DFT results

At the LDA level, Bi_Te in a sheet of HfSTe (14.3% Bi doping) (remark: doubtful) shows a work function of 5.12 eV.
According to PBEsol, the (001) surface of W2Mo in I4/mmm (18.9 Å film) has an average nearest-neighbor distance of 2.684 Å, a film thickness t from the outermost nuclear positions of 16.96 Å and a closest atom–atom distance of 2.615 Å.
According to r2SCAN+SOC, Ba_K (next to 6 Cl) in ordered KCl₀.₇₅Br₀.₂₅ in R-3m (+1% biaxial strain in the (0001) plane (cubic {111}), 1 in 16 substituted) (remark: doubtful: it includes the strain energy of another functional's geometry) has a substitutional energy of 1.15 eV.
According to PBEsol+D3, a neutral P-on-In antisite in NaSrIn3P4 in P-43m (36-atom cell) has a calculated gap between the highest occupied and lowest unoccupied levels of 0.000 eV.
According to SevenNet-0 (machine-learned potential), Al_Cu in CuS in P4₂/mmc (on 1 of 16 sublattice sites) has a substitutional energy of -1.26 eV.
According to PBEsol, a (11-20)-oriented PdCo surface in R-3m (7.9 Å thick film) has a specific surface energy of 2.07 J m-2.
At the PET-MAD-S 1.6 (machine-learned potential) level, 211 MAX phase AlTi₂C shows a cell volume per atom of 13.9 Å³/atom.
According to r2SCAN+D3(BJ), K₄Sb₃ in Cmcm has a N(E) within ~0.4 eV of EF of 0.315 states/eV per atom.
According to MS2, a (11-20)-oriented GaAl₂NP₂ surface in P3m1 (7.3 Å thick film) has an E_vac − E_CBM of 4.10 eV.
At the LDA level, tetragonal TiSrO₃ in I4/mcm shows a cell volume per atom of 11.5 Å³/atom. Measurements on it find a volume of 11.84 Å³/atom (diffraction).
At the PBE level, neutral Liᵢ in ordered Na₀.₅Li₀.₅NbO₃ in R3 (40-atom simulation cell, with respect to the elemental phases) shows a formation energy of -0.51 eV.
At the MACE-MPA-0+D3(BJ) (machine-learned potential) level, ordered LiTa₀.₅Nb₀.₅O₃ in R3 shows a θD^el of 535.5 K.
According to PBE+D3, a sheet of ordered Sb₂Te₂.₅S₀.₅ (remark: doubtful: it includes the strain energy of another functional's geometry) has an alloy formation energy referenced to the corresponding Sb₂Te₃ and Sb₂S₃ sheets of 14.24 meV atom⁻¹.
At the LDA level, neutral v_O (site 1 of 6) in ordered Hf₀.₂₅Zr₀.₇₅O₂ in Pmm2 (24 atoms per supercell) shows a mean radial shift ⟨Δr⟩ of the defect's first neighbours (negative if inward) of -0.055 Å and a maximum change in position of a host atom of 0.142 Å.
At the LDA level, neutral v_Se (site 2 of 3) in ordered InSe₀.₇₅S₀.₂₅ in P3m1 (32-atom simulation cell, with respect to the elemental phases) (remark: doubtful: it includes the strain energy of another functional's geometry) shows a formation energy of 2.41 eV.
At the PBE level, Sc_Ti in FeB-type TiSi in Pnma (12.5% Sc doping) shows a cell parameter a of 6.629 Å, a lattice constant b of 3.648 Å, a unit-cell parameter c of 5.054 Å, a doped-site bond distance d_avg, averaged over the 7 nearest neighbours of 2.687 Å and a ΔV/V (per-atom volumes) of 2.448 %.